Task: estimate the G0W0 with the Bethe-Salpeter equation (from r2SCAN) result for GaSI (Pnnm, No. 58).
Answer: calculated optical energy gap from BSE on top of G0W0 2.47 eV, lowest direct exciton energy (G0W0+BSE) 2.47 eV and calculated E_b of the optical-gap exciton 0.28 eV

Task: estimate the r2SCAN+rVV10 result for Bi2O2S (I4/mmm, No. 139).
Answer: atomic volume 17 Å³/atom

Task: estimate the DFT-r2SCAN result for Zr2N2S (P63/mmc).
Answer: calculated density 5.52 g/cm³, energy relative to competing phases -181 meV per atom and atomisation energy per atom 6.77 eV per atom

Task: estimate the r2SCAN+U result for the (112) surface of Sr2NiMoO6 (I4/m).
Answer: surface energy per unit area 1.2 J m-2

Q: What does HSE06+D3 give for Zn5TeSe4 (I-4m2, No. 119)?
A: The atomic volume is 23 Å³/atom.

Q: What does r2SCAN+D4 give for the (001) surface of C18S2F10 (P-1, No. 2)?
A: The valence band maximum below the vacuum level is 6.0 eV.

Task: estimate the DFT-r2SCAN result for zirconium ruthenium phosphide (Zr5Ru19P12) (P-62m, No. 189) (no spin).
Answer: bulk elastic modulus 250 GPa

Q: What does DFT-r2SCAN give for Mn3AlC (Pm-3m)?
A: The atomic volume is 12 Å³/atom.

Task: estimate the DFT-r2SCAN result for yttrium tantalum nitride (YTa3N6) (Ia-3, No. 206).
Answer: magnetization M 0.0 Bohr magnetons per atom

Q: What does DFT-HSE06 give for gallium vanadium oxide (Ga4V2O9) (P-3c1, No. 165)?
A: The magnetization M is 0.0 Bohr magnetons per atom.

Q: What does DFT-r2SCAN give for manganese cobalt gallium silicide (Mn4Co8GaSi3) (R-3m, No. 166)?
A: The calculated density is 7.97 g/cm³, the energy relative to competing phases is 0 meV per atom, the atomisation energy per atom is 4.65 eV per atom and the N(E_F) is 0.36 per eV per atom.

Task: estimate the DFT-r2SCAN result for niobium vanadium oxide (NbV3O8) (Cm, No. 8).
Answer: calculated E_gap 0.1 eV

Q: What does the RPA on a reaction (on r2SCAN's orbitals, with some energies from r2SCAN) give for cubic K2SiH6 (Fm-3m, No. 225) (reaction: emptying_H2) (remark: with the correction of another form of a product)?
A: The RPA H2 removal energy averaged over the entire H2 content is 0.63 eV per molecule.

Task: estimate the derived from the RPA on formation and cohesion (on r2SCAN's orbitals) result for scheelite-type ZrSiO4.
Answer: formation energy per oxygen atom in the random phase approximation -5.03 eV

Q: What does r2SCAN+rVV10 give for indium telluride (In3Te) (R-3m, No. 166)?
A: The calculated density is 6.81 g/cm³, the energy relative to competing phases is 48 meV per atom, the atomisation energy per atom is 2.78 eV per atom and the N(E_F) is 0.38 per eV per atom.

Task: estimate the DFT-r2SCAN result for the (01-11) surface of Ti3NbAl2 (P-3m1).
Answer: surface energy per unit area 2.2 J m-2

Q: What does DFT-r2SCAN give for intermetallic TiFeNi14 (P4/mmm, No. 123)?
A: The calculated density is 8.86 g/cm³, the energy relative to competing phases is 43 meV per atom, the atomisation energy per atom is 4.76 eV per atom and the N(E_F) is 1.13 per eV per atom.

Q: What does PBEsol+DMFT at 600 K with a fixed double counting give for barium rhodium boride (BaRh12B6) (R-3m, No. 166)?
A: The share of the density of states projected onto magnetic ions at the poorer gap edge in dynamical mean-field theory (0 if there is no gap or a wide band sets it) is 0.00 %.

Task: estimate the r2SCAN+rVV10 result for silver tin fluoride (Ag2SnF7) (C2/c, No. 15).
Answer: calculated density 5.95 g/cm³, energy relative to competing phases 16 meV per atom and atomisation energy per atom 3.60 eV per atom

Task: estimate the PBEsol+DMFT at 600 K, paramagnetic result for barium iridium oxide (Ba3IrO5) (Immm, No. 71).
Answer: effective mass enhancement from dynamical mean-field theory 1.38, DMFT Sommerfeld coefficient per mole of formula units 7.3 mJ/(mol K²), instantaneous on-site magnetic moment m_inst (DMFT) 1.337 μB, local magnetic moment at long times in dynamical mean-field theory 0.29 μB and energy gap from paramagnetic DMFT 0.0 eV

Task: estimate the DFT-r2SCAN result for zinc-blende HgSe (F-43m).
Answer: calculated E_gap 0.0 eV
In the lab, HgSe (F-43m) shows a band gap of 0.0 eV (zero-gap material).

Q: What does HSE06, on r2SCAN+rVV10's cells give for α-Li2O?
A: The HSE06 bandgap pressure coefficient dE_g/dP is 28.0 meV per GPa and the HSE06 bandgap deformation potential dE_g/dlnV is -2.37 eV.

Q: What does DFT-r2SCAN give for MgSb2O6 (P4_2/mnm, No. 136)?
A: The G is 107 GPa and the elastic modulus (E) is 270 GPa.

Task: estimate the DFT-r2SCAN result for intermetallic Hf2Co7 (Fmmm, No. 69).
Answer: heat of formation -0.2 eV per atom

Task: estimate the r2SCAN+rVV10 result for the (100) surface of GeSbSe (C2/m, No. 12).
Answer: surface energy per unit area 0.2 J m-2

Task: estimate the DFT-r2SCAN result for Sc5As4Te (Immm, No. 71).
Answer: calculated density 5.04 g/cm³, energy relative to competing phases 31 meV per atom, atomisation energy per atom 4.94 eV per atom and N(E_F) 0.21 per eV per atom

Q: What does DFT-r2SCAN give for the (11-21) surface of intermetallic Fe7Co2 (P-3m1, No. 164)?
A: The surface energy per unit area is 2.8 J m-2.

Task: estimate the DFT-r2SCAN result for intermetallic Ti5TaOs4 (R-3m, No. 166).
Answer: G 101 GPa and elastic modulus (E) 266 GPa

Task: estimate the DFT-r2SCAN result for Sb2O5 (C2/c, No. 15).
Answer: atomic volume 12 Å³/atom
Experimentally, Sb2O5 (C2/c) has a volume of 11.37 Å³/atom (diffraction).

Task: estimate the DFT-r2SCAN result for the (10-13) surface of yttrium zirconium nitride (YZr2N3) (P-3m1, No. 164).
Answer: E_vac − E_F 2.4 eV

Q: What does DFT-r2SCAN give for titanium indium nitride (Ti2In2N) (R-3m, No. 166)?
A: The atomic volume is 16 Å³/atom.

Q: What does G0W0 from HSE06 give for AlAgSeS (Cc, No. 9)?
A: The min. E_g^dir (G0W0, HSE06 start) is 3.21 eV and the excess of the smallest direct quasiparticle bandgap over the fundamental one in one-shot GW from HSE06 is 0.00 eV.